First-principles data

LAK run on cubic diamond (C) finished: volume = 5.7 Å³ per atom [measured: volume = 5.67 Å³/atom (323 K, diffraction)]
PBEsol run on TlNiSb2 [P-4m2] finished: bulk modulus = 47 GPa
HSE06+D3(BJ) run on ordered GaP0.25As0.5Sb0.25 [P1], P1 ordered phase, 80% dissimilar pairs (remark: doubtful: it includes the strain energy of another functional's geometry) finished: energy relative to the Cm order = -4.574 meV/atom
rev-vdW-DF2 run on GeSb2Se4 [R3m] finished: energy of formation = -0.25 eV per atom
MACE-MPA-0 (machine-learned potential) run on Y2PdO4 [I4/mmm] finished: volume = 13.4 Å³ per atom
LDA run on MgSe3Zn2 [P3m1] finished: bulk modulus = 67 GPa
PET-OMat-S (machine-learned potential) run on InLi2Mg [Fm-3m], under an applied pressure of 2 GPa finished: volume = 17.8 Å³ per atom
WC run on Nb2S8TaV, nanosheet, isotropic in-plane strain of +1.2% finished: work function = 5.54 eV
PBE run on ordered WSe1.5S0.5, nanosheet, isotropic in-plane strain of +2% (remark: doubtful) finished: electron affinity = 4.09 eV
PBEsol run on CrNbO10S2 [P4], +2% [100] uniaxial strain finished: net moment = 0.19 μB per atom
rigid-ion Morse (force field) run on ordered Ba0.5Sr0.5TiO3 [Cm], under biaxial strain of +1.6% in the (010) plane, other dimensions fixed (remark: doubtful) finished: energy relative to the unstrained cell = 7.633 meV/atom, mean in-plane stress, positive in tension = 5.915 GPa
PBEsol run on KO6Pb2Sc [Amm2] finished: volume = 15.3 Å³ per atom